L10 iron platinum [P4/mmm], +3% strain along the [100] axis, no transverse cell relaxation by HSE → DOS near EF (about ±0.2 eV) 0.460 states/eV per atom, spin polarization ratio near the Fermi energy -55.03 %, maximum site-projected spin moment 3.549 Bohr magnetons, ΔE vs. the undeformed cell 12.93 meV/atom, uniaxial stress (tension positive) 8.127 GPa [lab value: FePt (P4/mmm): ordered moment = 2.8 μB (for Fe, by neutron diffraction, on a bulk sample)]
SrZnInSi2 [Imm2] by N12 → DOS near EF (about ±0.2 eV) 0.237 states/eV per atom
Mn2FeCo [Pmm2], at 4 GPa by r2SCAN+SOC → DOS near EF (about ±0.2 eV) 1.069 states/eV per atom
tetragonal Mg6In2O [P4/mmm] by TM (remark: doubtful: the average over energy may be far from the value at the Fermi level itself, and can even change the other way) → DOS near EF (about ±0.2 eV) 0.308 states/eV per atom
rhombohedral IrNi2Ag [R-3m] by r2SCAN-L → DOS near EF (about ±0.2 eV) 1.172 states/eV per atom, Fermi-surface average of vF 2.765 10⁵ m/s
cubic Mg2LaAg [F-43m] by DFT-LDA → DOS near EF (about ±0.2 eV) 0.457 states/eV per atom, Fermi-surface average of vF 3.584 10⁵ m/s, arithmetic mean of the Voigt and Reuss shear moduli 22.13 GPa, VRH-averaged elastic modulus E 58.72 GPa, elastic modulus C11 77.96 GPa, elastic modulus C12 45.67 GPa
rhombohedral Cd2HgMnS4 [R3m] by rev-vdW-DF2 (remark: not the ground state) → DOS near EF (about ±0.2 eV) 0.024 states/eV per atom, spin polarization ratio near the Fermi energy 74.71 %, maximum site-projected spin moment 4.236 Bohr magnetons
MnRuNiAl [F-43m] by DFT-LDA → DOS near EF (about ±0.2 eV) 0.795 states/eV per atom, Fermi-surface average of vF 1.673 10⁵ m/s, spin polarization ratio near the Fermi energy 52.78 %, maximum site-projected spin moment 3.027 Bohr magnetons
hexagonal Ti3Cd [P63/mmc] by MS-PBEl → DOS near EF (about ±0.2 eV) 1.543 states/eV per atom
Al3InSe4 [Pm-3m] by TM (remark: doubtful) → DOS near EF (about ±0.2 eV) 0.472 states/eV per atom
InGa3AsSb3 [Cm], at 3 GPa by r²SCAN → DOS near EF (about ±0.2 eV) 0.351 states/eV per atom
rhombohedral Ga2NP [R3m] by HSE → DOS near EF (about ±0.2 eV) 0.038 states/eV per atom